crystal  symmetry  case  method  remark  result  expt.
2H-tungsten(IV) selenide  No. 194  -  PBE+D3(BJ)  -  orientationally averaged effective hole mass (harmonic average) 0.832 m₀; ω_max(Γ) of the simulation cell 305.5 cm-1  WSe2 (single layer, P63/mmc): hole mass = 0.54 m_e (monolayer, film, ARPES)
orthorhombic ordered YHf0.5Ti0.5C4  No. 47  SL with (m, n) = (1, 1)  PBEsol  -  volume 9.7 Å3/atom  -
monoclinic CuNiInSb  No. 6  SL with (m, n) = (1, 1)  SevenNet-0 (machine-learned potential)  -  B0 90 GPa  -
trigonal LiScSeS  No. 156  SL with (m, n) = (2, 2)  PET-MAD-S 1.6 (machine-learned potential)  -  B0 55 GPa  -
moly disulfide (MoS2)  -  nanosheet, parallel-stacked bilayer, S on top of S  HSEsol  -  theoretical VBM–CBM gap 2.17 eV  -
orthorhombic PtSi  Pnma  -  rSCAN  doubtful: it includes the strain energy of another functional's geometry  formation enthalpy -0.66 eV atom⁻¹  formation enthalpy = -120 kJ/mol (298.15 K)
MgVP2  P63/mmc  -  PBE  -  DOS near EF (about ±0.4 eV) 0.413 states/eV per atom; DOS spin polarization near EF -18.03 %; highest spin moment of any atom 0.675 μB  -
hexagonal ScNb  No. 187  SL with (m, n) = (1, 1)  MACE-MPA-0 (machine-learned potential)  -  volume 20.4 Å3/atom  -